DFT results

In3AlP2As2 in Fmm2 by r2SCAN -> θ$_D$ from elastic constants 307.6 K
MnS2 in R-3m, sheet, 2 layers by rVV10 -> calculated VBM–CBM gap 0.00 eV [experiment: bulk MnS2 (Pa-3): band gap 2.0 eV (approximate value quoted from Zhou et al.)]
half-Heusler ZrNiGe in F-43m, Sb substituting for Ge, 1 in 8 by r2SCAN+SOC -> energy of substitution 0.40 eV
tetragonal BaCa$_2$PSb in P4mm, No. 99 by LAK -> mean atomic volume 39.1 Å3/atom
tetragonal Co$_2$Pt in I4/mmm, No. 139, (110) face, 5.6 Å thin film by r2SCAN -> electron work function 4.93 eV
cubic Rb$_2$KRhF$_6$ in Fm$\bar{3}$m, No. 225, (110) face, 9.4 Å thin film by r2SCAN -> surface formation energy 0.41 J m⁻²
orthorhombic Sc$_3$InGaN$_5$ in Imm2, No. 44, (010) face, 4.5 Å thin film by r2SCAN+rVV10 -> surface formation energy 1.27 J m⁻²
trigonal Al$_2$BP$_2$As in P3m1, No. 156, (11$\bar{2}$0) face, 9.2 Å thin film by PBEsol -> calculated VBM–CBM gap 0.50 eV
hexagonal Hf$_4$AuZnN$_2$ in P$\bar{6}$m2, No. 187 by r2SCAN+SOC -> density of electronic states g(E) within roughly 0.2 eV on either side of the Fermi level 0.396 states/eV per atom
orthorhombic aluminum oxide (Al$_2$O$_3$) in Cmc2$_1$, No. 36, (100) face, 19.4 Å thin film by SCAN+rVV10 -> valence band maximum below the vacuum level 8.97 eV
rhombohedral Ca$_2$BiS in R$\bar{3}$m, No. 166, (11$\bar{2}$0) face, 6.0 Å thin film by r2SCAN+SOC -> surface formation energy 0.75 J m⁻²
Ti3Zn3N in Fd-3m, Cd substituting for Zn (12-fold site), 1 in 12 by LDA -> density of electronic states g(E) within roughly 0.4 eV on either side of the Fermi level 0.716 states/eV per atom